Computed values

* PbYb2Cl6 (lead ytterbium chloride) (P21/m, No. 11): r²SCAN crystal density 4.92 g cm⁻³, energy of cohesion 3.82 eV atom⁻¹, DOS(E_F) 0.78 per eV per atom
* C2HO2NS2 (P21/c, No. 14): r²SCAN+D4 atomic volume 14 Å^3/atom
* CaSiO3 (I4/mcm): r²SCAN crystal density 4.24 g cm⁻³, energy relative to competing phases 194 meV/atom, energy of cohesion 6.14 eV atom⁻¹; vs lab value: CaSiO3 (wollastonite, P-1): density 2.91 g/cm³
* intermetallic UCoIr5Zn (P4/mmm, No. 123): PBE maximum local magnetic moment 2.04 Bohr magnetons, magnetization 0.00 T, magnitude of the spin polarization at the Fermi level 0.0 %, energy of the lowest non-ferromagnetic order relative to the ferromagnetic state -24 meV per magnetic atom
* Ti8O11 (P1): r²SCAN+U energy relative to competing phases 48 meV/atom
* Rb3Ba2BiI4 (rubidium barium bismuth iodide) (P63/mmc, No. 194): r²SCAN crystal density 4.17 g cm⁻³, energy relative to competing phases 17 meV/atom, energy of cohesion 3.02 eV atom⁻¹
* ErRhGeH (Pnma, No. 62): r²SCAN enthalpy of formation -0.9 eV atom⁻¹
* TlBiO2 (thallium bismuth oxide) (P4/nmm, No. 129): r²SCAN+rVV10 calculated ΔE (lowest direct gap − fundamental gap, free-standing 1L) 0.32 eV, isolated-layer ionization energy IE (work function if metallic) 4.89 eV, ΔE_vac across an isolated layer 1.91 eV, calculated bandgap difference ΔE_g (isolated layer minus bulk crystal) 1.28 eV, net sheet magnetisation of a free-standing layer 0 μB per nm²
* BaSm2CoO5 (barium samarium cobalt oxide) (Immm, No. 71): r²SCAN+U enthalpy of formation -3.1 eV atom⁻¹
* Tl6VI8 (thallium vanadium iodide) (I4/mmm, No. 139): r²SCAN+U+rVV10 (remark: the magnetic order is undecided) maximum local magnetic moment 2.65 Bohr magnetons, magnetization 0.06 T, energy of the lowest non-ferromagnetic order relative to the ferromagnetic state 0.0 meV per magnetic atom
* La3SnSe3 (R3c): r²SCAN+rVV10 net spin moment 0.0 μ_B/atom
* BaBeSiO4 (P63, No. 173): G0W0 from r²SCAN offset of the lowest direct bandgap above the fundamental bandgap in one-shot GW before excitonic corrections 0.13 eV
* Ba4AgBiTe2 (barium silver bismuth telluride) (I4/mmm, No. 139): r²SCAN+rVV10 calculated VBM–CBM gap 0.9 eV
* MnCl3 (manganese chloride) (R-3, No. 148): HSE06 atomic volume 23 Å^3/atom
* N2S5F2 (P1, No. 1): r²SCAN+rVV10 crystal density 2.22 g cm⁻³, energy relative to competing phases 420 meV/atom, energy of cohesion 3.07 eV atom⁻¹
* LiRhF6 (lithium rhodium fluoride) (R-3, No. 148): r²SCAN calculated minimum direct band gap 0.37 eV
* Rb2ZnI4 (rubidium zinc iodide) (P21/m, No. 11): HSEsol atomic volume 43 Å^3/atom
* BaMnAgAs2 (barium manganese silver arsenide) (I-4m2, No. 119): r²SCAN enthalpy of formation -0.7 eV atom⁻¹
* double perovskite Mn2FeReO6: r²SCAN+U calculated VBM–CBM gap 0.1 eV
* MnF3 (manganese fluoride) (C2/c, No. 15): r²SCAN+U atomic volume 13 Å^3/atom; vs lab value: volume 12.55 Å³/atom (diffraction)
* Rb2CuSb (rubidium copper antimonide) (C2/m, No. 12): HSEsol net spin moment 0.0 μ_B/atom
* CsFeSiO4 (P63, No. 173): r²SCAN+U+rVV10 maximum local magnetic moment 3.82 Bohr magnetons, magnetization 0.00 T, energy of the lowest non-ferromagnetic order relative to the ferromagnetic state -11 meV per magnetic atom
* (SCl3)(BCl4) (R3m, No. 160): r²SCAN+rVV10 crystal density 1.98 g cm⁻³, energy relative to competing phases 33 meV/atom, energy of cohesion 2.76 eV atom⁻¹
* LiFeTiO4 (Cm): r²SCAN+U crystal density 3.94 g cm⁻³